First-principles data

crystal	space group	system	theory	remark	electron work function [eV]	expt.
C	R-3m	sheet, 3 layers	rev-vdW-DF2	doubtful	4.4	C (graphene, P63/mmc): work function 4.5 eV (monolayer, UPS)
η-AuSn4 (001) surface	Ccce, orthorhombic	thickness t = 6.7 Å	GGA-PBE	-	4.0	-